DFT results

r2SCAN predicts that the (10-14) surface of calcium thorium antimonide (CaThSb$_2$) in R-3m has a surface formation energy of 0.55 J m-2.
a fit to the RPA's screening (on r2SCAN's bands) gives BaSrO2 in R-3m an inverse screening length of 1.37 Å⁻¹.
HSE06 predicts that BeSiAs$_2$ in Pna2$_1$ has a computed E$_g$ of 1.54 eV.
r2SCAN gives calcium aluminum oxide (Ca$_2$Al$_6$O$_{11}$) in C2/m a ρ$_{calc}$ of 3.67 g/cm3, an energy relative to the most stable decomposition products of 23 meV atom⁻¹ and an atomization energy per atom of 6.30 eV/atom.
r2SCAN+rVV10 gives CsGaSiSe$_4$ in I-4 a ρ$_{calc}$ of 4.22 g/cm3 and an atomization energy per atom of 3.69 eV/atom.
r2SCAN gives Cu3Sn in Cmcm a G-modulus of 48 GPa and a modulus of elasticity of 127 GPa. When it is measured, the shear modulus is 46.7 GPa (by the pulse-echo method) and the Young's modulus is 123.2 GPa (by the pulse-echo method).
r2SCAN predicts that Ni$_3$InGeS$_2$ in R-3m has a G-modulus of 45 GPa and a modulus of elasticity of 116 GPa.
HSEsol gives PbCu$_{15}$Zn$_8$AlSi$_7$Te$_{32}$ in P1 an E$_f$ of -0.28 eV/atom.
OFR2 predicts that rhodium platinum antimonide (RhPtSb$_2$) in Pmma has a volume of 19.7 Å3/atom.
r2SCAN predicts that the Mn-Fe-Zn compound Mn$_2$Fe$_3$Zn in P4/mmm has a bulk elastic modulus of 114 GPa.
r2SCAN+rVV10 gives Mo$_3$Ga$_3$Si$_2$As in C2 a G-modulus of 134 GPa and a modulus of elasticity of 325 GPa.
r2SCAN gives scandium zirconium carbide (Sc$_5$ZrC$_4$) in C2/m a bulk elastic modulus of 118 GPa.
SCAN gives sodium molybdenum oxide (NaMoO$_3$) in Cmcm an E$_f$ of -2.08 eV/atom.
HSE06 predicts that LuTi$_2$O$_5$F in Pnma has a computed E$_g$^dir of 4.67 eV, a ρ$_{calc}$ of 6.12 g/cm3 and an energy relative to the most stable decomposition products of 22 meV atom⁻¹.
r2SCAN+rVV10 gives Sn$_2$SbTe in P4/nmm a ρ$_{calc}$ of 6.78 g/cm3, an energy relative to the most stable decomposition products of 20 meV atom⁻¹, an atomization energy per atom of 3.19 eV/atom and a total density of states (TDOS) at E$_F$ of 0.35 per eV per atom.
r2SCAN gives the (110) surface of molybdenum iron germanide (MoFeGe) in F-43m (treated as non-magnetic) a surface formation energy of 2.72 J m-2.